Simulation summary

europium hexaboride (EuB6) (Pm-3m)
functional: PBE
formation energy: -0.5 eV per atom

B11 AgTi (P4/nmm)
functional: r2SCAN
formation energy: -0.1 eV per atom
experiment: formation enthalpy = -3.199 kJ/mol (powder, direct synthesis calorimetry)

ilmenite nickel titanium trioxide, based on the r2SCAN crystal structure
functional: HSE06
remark: on the structure from r²SCAN
electronic permittivity: 5.16

Cs2ZnGe3Te8 (P212121), on the r2SCAN+rVV10 structure
functional: PBE0
calculated band gap: 1.8 eV
experiment: band gap = 1.07 eV (orthorhombic)

rocksalt rubidium chloride
functional: revPBE
static dielectric constant: 7
experiment: static permittivity = 4.9 (single crystal, 293 K, at 1 kHz)

Al2Mg3Si3O12 garnet
functional: revPBE+D3
highest phonon at Γ with LO-TO splitting: 1043 cm⁻¹

cubic Laves phase lanthanum dialuminide
functional: PBE
isotropic shear modulus: 45.7 GPa
isotropic Young's modulus: 112 GPa
isotropic Poisson's ratio: 0.221
elastic constant C11: 138 GPa
elastic constant C12: 31.2 GPa
elastic constant C13: 31.2 GPa
experiment: C11 = 144 GPa

K2Mg(CO3)2 (R-3m)
functional: revPBE+D3
lattice constant a: 5.201 Å
lattice constant c: 17.401 Å
experiment: a = 5.154, c = 17.288 Å (single crystal, synchrotron single-crystal XRD)